Computed values

| compound | space group | system | theory | remark | highest-frequency Γ mode without LO–TO splitting [cm-1] | measured |
|---|---|---|---|---|---|---|
| B20 CoSi | #198 | +1.2% uniaxial strain along [110] | GFN1-xTB (tight binding) | without LO-TO splitting | 412 | unstrained CoSi (B20 cubic, P213): highest zone-centre phonon 423.4 cm⁻¹ (single crystal, 40 K, inelastic neutron scattering) |
| NiAs-type AlAs | - | - | hybrid DFT (HSE06) | without LO-TO splitting | 414 | AlAs (zinc blende, F-43m): highest zone-centre phonon 363 cm⁻¹ (Raman) |